crystal  space group  theory  volume [Å³ per atom]  expt.
Hf2ZrO  Cc, no. 9  r²SCAN  17.4  -
K2B12F12·4H2O  P-1, no. 2  r²SCAN  11.0  volume = 11.16 Å³/atom (110 K, diffraction)
SrAg8In4  I4/mmm  r²SCAN  20.9  -
TlSr2FeO5  Cmc2_1, no. 36  r2SCAN+U  14.2  -